DFT results

Compound & Symmetry & System & measured & Functional & Mean atomic volume [Å³ per atom] \\
\hline
rhombohedral MgZn4O5 & R3m, no. 160 & - & - & PBE & 12.4 \\
SiS2-type BeI2 & - & -0.8% uniaxial strain along [001] & unstrained BeI2 (Ibam): volume = 34.29 Å³/atom (diffraction) & PBE+D3(BJ) & 33.2 \\
CsRbAg4I6 & Amm2 & -2.4% uniaxial strain along [010] & - & PBEsol & 37.6 \\
cubic BiTiO3 & Pm-3m, no. 221 & at 2 GPa & - & PET-MAD-S 1.6 (machine-learned potential) & 11.9 \\
cubic HfNiGe & F-43m, no. 216 & - & - & PBE & 16.8 \\
orthorhombic MnVO4 & Imma, no. 74 & - & - & PBE+U & 11.1 \\
monoclinic Ta3NbO10 & Pm, no. 6 & +1.5% uniaxial strain along [001] & - & PBE & 14.2 \\
InBAsSb & Pmm2 & - & - & LDA & 22.1 \\
rock-salt PbTe & Fm-3m, no. 225 & +2.4% uniaxial strain along [001] & unstrained PbTe (Fm-3m): volume = 33.36 Å³/atom (120 K, diffraction) & LDA & 33.3 \\
hexagonal TaMoCo6 & P-6m2, no. 187 & -2.25% biaxial strain in the (0001) plane & - & PET-OMat-S (machine-learned potential) & 11.4 \\
monoclinic NbW3S8 & Cm, no. 8 & -3% uniaxial strain along [010] & - & r2SCAN+D3(BJ) & 17.7 \\
NaLaTi2O6 & P4/mmm & -2.4% uniaxial strain along [010] & - & PBEsol & 11.5 \\
L12 Fe3Ge & - & - & Fe3Ge (P63/mmc): volume = 12.21 Å³/atom (diffraction) & LDA & 11.2 \\
In4P2AsSb & R3m & - & - & PBEsol & 28.3 \\
tetragonal SnPbO2 & P4mm, no. 99 & -1.5% biaxial strain in the (001) plane & - & r2SCAN+rVV10 & 18.1 \\
51R-SiC & - & +0.75% uniaxial strain along [0001] & unstrained SiC (51-layer polytype, R3m): volume = 10.34 Å³/atom (diffraction) & Tersoff (force field) & 10.1 \\